Calculated properties

Crystal; Space group; Case; Method; Atomic volume [Å³ per atom]; measured
AlB2N2P; I-4m2, No. 119; -; GGA-PBEsol; 9; -
CaBiS2Cl; C2/m, No. 12; -; SevenNet-l3i5 (machine-learned potential); 27; -
Bi2Se2IBr; Pm, No. 6; +0.8% uniaxial strain parallel to [001]; r2SCAN+D3(BJ); 34; -
CdB2SiO6; R-3, No. 148; -; MACE-MPA-0 (machine-learned potential); 9; -
Ag2CdI4; I-42m; -; HSE; 40; -
TaNb5Si4; P4/m, No. 83; -; GGA-PBEsol; 16; -
zinc-blende CdTe; -; -; PBEsol+D3(BJ); 33; volume 34.01 Å³/atom (diffraction)
Mg2Si; P4/nmm, No. 129; -; HSE; 20; Mg2Si (Fm-3m): volume 21.22 Å³/atom (diffraction)
InGaAl2SbAs3; Cm, No. 8; -; GGA-PBEsol; 26; -
WGe; P213; -1.5% uniaxial strain along [111]; GGA-PBEsol; 15; -
Ba2BiBr; C2/m, No. 12; -; GGA-PBEsol; 41; -
Ra2YBiO6; C2/m, No. 12; -; LDA; 16; -
B2AsSb; R3m, No. 160; -; TM; 16; -
WPt5; P-62m; -; r2SCAN+SOC; 15; -
Hf4Cr; I4/m, No. 87; at 6 GPa; SevenNet-0 (machine-learned potential); 19; -
TiAg2; P6/mmm, No. 191; -; EAM (force field); 18; -
SrPdPt2O6; Cmmm, No. 65; -; r²SCAN; 12; -
Mo2B; P-31m; -; HISS; 13; Mo2B (I4/mcm): volume 12.15 Å³/atom (diffraction)
Be3SO2; Cmc2_1, No. 36; -; vdW-DF3-opt2; 9; -
SrPt2ZnMg; I-4m2; -; r2SCAN+SOC; 20; -
VPtGe; P21/m; -; r²SCAN; 14; -
MoPt3; R-3m; -; GGA-PBEsol; 15; -
Ag2CdSiSeTe3; Cm, No. 8; (100)-plane biaxial strain: -1.2%; HSE; 30; -
LaNi2Si2; I4/mmm, No. 139; -; CHGNet 0.3.0 (machine-learned potential); 16; -
HfRh2Cu; Fm-3m, No. 225; -; SevenNet-l3i5 (machine-learned potential); 15; -
In5N4Sb; I-4, No. 82; -; HSE; 18; -
Cs2Sn2Cl5I; Amm2; +1% biaxial strain in the (001) plane; r²SCAN; 38; -
Na2Cu2TiTe4; C2/m, No. 12; -; BEEF-vdW; 25; -
fluorite-type CoSi2; -; -; HSE; 12; volume 12.87 Å³/atom (diffraction)
Fr2RbBiH3F3; Fmm2, No. 42; -; GGA-PBEsol; 23; -
CuAgV2O6; R3, No. 146; -; PBEsol+U; 11; -
Zr8LiPdAg2; I4/mmm, No. 139; -; GAM; 21; -